DFT results

Mg2Zn2STe3 (space group Pmm2) by PET-OMat-S (machine-learned potential) → volume 29.1 Å3/atom
CeC3O6H3 (space group R3m), -1% biaxial strain parallel to (0001) by PBEsol → unit-cell edge length a 10.54 angstrom, unit-cell parameter c 4.086 angstrom, ρ_calc 3.485 g/cm³, average nearest-neighbor distance 1.286 angstrom, shortest C nearest-neighbour distance 1.112 angstrom, longest C bond length in the first coordination shell 1.112 angstrom [experimental value: unstrained CeC3O6H3 (R3m): a = 10.706, c = 4.12 Å (296 K, diffraction)]
cubic Laves phase SrIr2 by PBEsol → formation energy per atom -0.23 eV/atom
SrBi2SnO6 (space group R32) by MACE-MPA-0 (machine-learned potential) (remark: without LO-TO splitting) → maximum zone-center phonon frequency (no LO-TO splitting) 562 1/cm
AuCuSn2 (space group P-3m1), -1.5% uniaxial strain along [0001] by LDA (remark: doubtful) → energy relative to the unstrained structure 2.441 meV atom⁻¹
MnSTe (space group P-6m2) by vdW-DF-C09 → electronic DOS in a window of about ±0.2 eV centered on the Fermi energy 0.656 states/eV per atom, degree of spin polarisation around EF 58.66 %, max. atomic spin moment ms 1.662 μB
Al2AsSb (space group R3m) by revPBE+D3(BJ) → calculated min. direct gap 0.609 eV
TaNb3C3 (space group R3m), +1% biaxial strain parallel to (0001) by r²SCAN → electronic DOS in a window of about ±0.2 eV centered on the Fermi energy 0.294 states/eV per atom, energy relative to the unstrained structure 4.317 meV atom⁻¹, mean in-plane stress σ∥ (positive = tensile) 5.453 GPa
Ti2TaNbSi8 (space group Cm) by revPBE → electronic DOS in a window of about ±0.4 eV centered on the Fermi energy 0.400 states/eV per atom
SnO (space group Cmce) by LDA → calculated band-gap energy 1.26 eV [experimental value: SnO (P4/nmm): band gap 0.7 eV]
CuPb4Se4S4 (space group R3m), -1.2% biaxial strain in the (0001) plane by PBE → electronic DOS in a window of about ±0.4 eV centered on the Fermi energy 0.525 states/eV per atom, energy relative to the unstrained structure 1.736 meV atom⁻¹, mean in-plane stress σ∥ (positive = tensile) -0.767 GPa
LiCaAlP2 (space group Pmmm), -1.5% biaxial strain parallel to (001) by PBE (remark: doubtful) → energy relative to the unstrained structure -0.401 meV atom⁻¹
B2 MnNi (space group Pm-3m) by r²SCAN (remark: not the ground state) → electronic DOS in a window of about ±0.4 eV centered on the Fermi energy 0.594 states/eV per atom, max. atomic spin moment ms 3.738 μB
NbTi5O12 (space group C2/m) by PBE (remark: doubtful: the average over energy may be far from the value at the Fermi level itself, and can even change the other way) → electronic DOS in a window of about ±0.4 eV centered on the Fermi energy 0.276 states/eV per atom
In2TeSe, 2D slab, in-plane strain: +1.5%, biaxial by r²SCAN → calculated band-gap energy 1.45 eV
PtNi3SiGe3 (space group Pm), under +4.5% shear between [100] and [010] by MACE-MPA-0 (machine-learned potential) → energy relative to the unstrained structure 7.656 meV atom⁻¹, shear stress component 3.830 GPa